HSE06 hybrid DFT predicts that orthorhombic (NO2)8NbSb7F48 (Immm, #71) has a calculated band gap of 5.74 eV.

r²SCAN+rVV10 gives Ga(IO3)3 (P63) a calculated band gap of 3.91 eV. Experiment gives it an optical gap of 3.94 eV (at an unstated temperature, by optical measurement).

HSE06 hybrid DFT predicts that monoclinic Y15MnO16(O2)8 (Cm, #8) has a calculated band gap of 3.35 eV.

HSEsol predicts that monoclinic YAl31Sb16P16 (C2, #5) has a calculated band gap of 1.73 eV.

HSE06 hybrid DFT predicts that orthorhombic beryllium silicon nitride (Pna2_1, #33) has a calculated band gap of 6.49 eV.

DD-RSH-CAM with spin-orbit coupling predicts that PbB2Se4 (P21/c) has a calculated band gap of 1.65 eV.

DD-RSH-CAM with spin-orbit coupling gives hexagonal barium monoaluminate (P6_322, #182) a calculated band gap of 7.81 eV. Experiment gives BaAl2O4 (P63) an optical gap of 6.5 eV (roughly, at 10 K, by ultraviolet excitation spectroscopy, on a powder).

r²SCAN+rVV10 gives tetragonal AgCd2InS4 (I-42m, #121) a calculated band gap of 1.08 eV.